Computed values

Task: estimate the r²SCAN result for triclinic KMg3AlGe3O11HF (space group P1).
Answer: volume 12.6 Å³ per atom

Q: What does r²SCAN give for Ba16Sr7HgU8O48 (space group I4/mmm)?
A: The volume is 17.6 Å³ per atom.

Task: estimate the r²SCAN result for ScNb3C3 (space group I4132).
Answer: volume 13.0 Å³ per atom

Task: estimate the r²SCAN result for tetragonal Mn-Fe-Al compound MnFeAl4 (space group P4/mmm).
Answer: volume 13.3 Å³ per atom

Task: estimate the r²SCAN result for orthorhombic hafnium gold carbide Hf2AuC (space group Cmcm).
Answer: volume 16.0 Å³ per atom

Q: What does GGA-PBEsol give for hexagonal HfK2Si3O9 (space group P63/m)?
A: The volume is 14.1 Å³ per atom.

Q: What does r2SCAN+rVV10 give for rhombohedral InSbTe2 (space group R-3m)?
A: The volume is 31.3 Å³ per atom.

Q: What does r²SCAN give for rhombohedral lutetium titanium boride LuTi2B6 (space group R-3m)?
A: The volume is 9.3 Å³ per atom.

Q: What does r²SCAN give for TlSe-type TlInS2 (space group I4/mcm)?
A: The volume is 26.1 Å³ per atom.
Experiment gives TlInS2 (P63/mmc) a volume of 23.63 Å³/atom (diffraction).

Task: estimate the r2SCAN+rVV10 result for rhombohedral potassium gallium telluride K2Ga7Te (space group R-3m).
Answer: volume 28.4 Å³ per atom

Task: estimate the r²SCAN result for orthorhombic Y3O4F (space group Cmc21).
Answer: volume 16.8 Å³ per atom

Task: estimate the r²SCAN result for trigonal Y-Zr-Ti-Pt compound Y3ZrTiPt3 (space group P-31m).
Answer: volume 21.4 Å³ per atom

Task: estimate the r²SCAN result for tetragonal Pt-Fe-Al compound Pt2FeAl (space group I4/mmm).
Answer: volume 14.2 Å³ per atom

Task: estimate the r2SCAN+rVV10 result for tetragonal magnesium rhodium copper antimonide Mg2RhCuSb2 (space group I-42d).
Answer: volume 19.6 Å³ per atom

Q: What does HSE give for monoclinic KSiH3S (space group P21/c)?
A: The volume is 20.5 Å³ per atom.

Q: What does r²SCAN give for monoclinic TaZnAsO6 (space group P2/m)?
A: The volume is 10.8 Å³ per atom.

Q: What does r2SCAN+U give for orthorhombic lithium cobalt vanadium oxide LiCoV4O8 (space group Imm2)?
A: The volume is 10.4 Å³ per atom.

Task: estimate the r2SCANh result for triclinic Ag32O15N16TeS8 (space group P1).
Answer: volume 15.3 Å³ per atom

Q: What does HSE give for trigonal NiSiTeO6 (space group P312)?
A: The volume is 10.1 Å³ per atom.

Q: What does GGA-PBEsol give for tetragonal lanthanum aluminum boride La2Al2B9 (space group I4/mmm)?
A: The volume is 12.0 Å³ per atom.

Task: estimate the r²SCAN result for In18MoN20 (space group Pmn21).
Answer: volume 15.8 Å³ per atom

Task: estimate the HSE06+D3 result for trigonal Mo3W6Se26S16 (space group P3).
Answer: volume 23.8 Å³ per atom

Task: estimate the GGA-PBEsol result for La4Ge4O5N6 (space group P213).
Answer: volume 15.2 Å³ per atom

Q: What does optB88-vdW give for rhombohedral LiB2C2 (space group R-3m)?
A: The volume is 8.4 Å³ per atom.